DFT results

compound; symmetry; case; method; remark; result; experiment
orthorhombic GaAl3Sb4; Amm2, orthorhombic; -; r²SCAN; -; mean atomic volume 29 Å³/atom; -
monoclinic ZnV2O6; C2, monoclinic; (100)-plane biaxial strain: +1.5%; GGA-PBEsol; without LO-TO splitting; top zone-centre optical mode 992 cm^-1; unstrained ZnV2O6 (C2/m): highest zone-centre phonon 914 cm⁻¹ (powder, Raman)
In4PAs2Sb; P-4m2; -; HSE; -; theoretical min. direct gap 0.364 eV; -
rhombohedral Pb3SnSe2Te2; R3m, rhombohedral; -; r²SCAN; -; formation energy from the elements -0.5 eV atom⁻¹; -